When AgBS2 (C2/c, no. 15) is calculated with DFT (PBEsol), the theoretical minimum vertical band gap is 1.787 eV. We ran r²SCAN+D3(BJ) on a (1 0 1) slab of LaOPZn (P4/nmm, no. 129) (10.9 Å film) and found that its theoretical minimum vertical band gap is 1.363 eV. When bulk LaOPZn (P4/nmm) is measured, the band gap is 1.5 eV (approximate). When a sheet of YTeBr (Pmmn) (1 layer) is calculated with DFT-LDA, the theoretical minimum vertical band gap is 1.414 eV. When the (0001) surface of hexagonal LaH3O3 (P63/m) (5.7 Å film) is calculated with BLYP, the theoretical minimum vertical band gap is 4.367 eV. We ran HSEsol on post-perovskite CaO3Sn and found that its theoretical minimum vertical band gap is 4.279 eV. We ran DFT-LDA on a (1 0 0) slab of Al5AsNP3 (Imm2, no. 44) (3.8 Å film) and found that its theoretical minimum vertical band gap is 1.138 eV. When ordered Sc0.5In0.5N (Pmma, no. 51) is calculated with HISS, the theoretical minimum vertical band gap is 2.505 eV. When Br4CaLi2 (C2/m, no. 12) is calculated with DFT-LDA, the theoretical minimum vertical band gap is 4.373 eV. When a (10-10) slab of AgF (P63/mmc, no. 194) (7.9 Å film) is calculated with r2SCAN meta-GGA (remark: doubtful: the gap is so narrow that the bands may be crossed or inverted), the theoretical minimum vertical band gap is 0.325 eV. In experiments on bulk AgF (Fm-3m), the smallest direct gap is 4.63 eV (single crystal, direct transition at zone centre). We ran HSE06 hybrid DFT on CuK4RbSb2 (R-3m, no. 166) and found that its theoretical minimum vertical band gap is 1.644 eV. When a (10-10) slab of Cd5Se6Zn (P31m, no. 157) (12.8 Å film) is calculated with DFT (PBEsol), the theoretical minimum vertical band gap is 1.309 eV. When a (0 1 0) slab of ordered Cd0.5Zn0.5S0.5Se0.5 (Pm, no. 6) (14.1 Å film) is calculated with DFT (PBEsol), the theoretical minimum vertical band gap is 1.536 eV. As measured, Cd0.5Zn0.5S0.5Se0.5 (wurtzite, P63mc) has a band gap of 2.45 eV (film, 300 K, optical transmission). We ran HSE06 hybrid DFT on a (1 0 0) slab of La3Sb2Sn (Immm, no. 71) (9.0 Å film) (remark: doubtful) and found that its theoretical minimum vertical band gap is 0.223 eV. When the (110) surface of PdTl2Cl6 (Fm-3m) (13.7 Å film) is calculated with HSE03, the theoretical minimum vertical band gap is 2.165 eV. We ran HSE12s on a (1 0 1) slab of AcBrO (P4/nmm, no. 129) (11.1 Å film) and found that its theoretical minimum vertical band gap is 4.054 eV. We ran HSE06 hybrid DFT on ordered Hg0.25Zn0.75S0.25Te0.75 (P3m1, no. 156) and found that its theoretical minimum vertical band gap is 0.501 eV and its reciprocal of the direction-averaged inverse hole effective mass is 0.236 m0.